Computed values

DFT-PBE run on NaLiS2 (space group P3m1) finished: directional harmonic mean hole mass ⟨1/mh*⟩⁻¹ = 1.556 m_0
DFT-PBE run on TiSiC2 (space group P63mc), neutral Si-on-C antisite (next to 3 Si and 1 Ti), 32-atom cell, from the pure elements (remark: doubtful: it includes the strain energy of another functional's geometry) finished: energy of formation = 3.0 eV
DFT-PBE run on (0001) hcp cobalt surface (space group P63/mmc), thickness t = 8.0 Å finished: WF = 5.0 eV [measured: work function 5.1 eV (hcp, (0001) face, 300 K, photoemission)]
RPBE run on (001) MnP-type nickel monosilicide surface (space group Pnma), thickness t = 11.0 Å finished: WF = 4.1 eV [measured: NiSi (Pnma): work function 4.84 eV (approximate value)]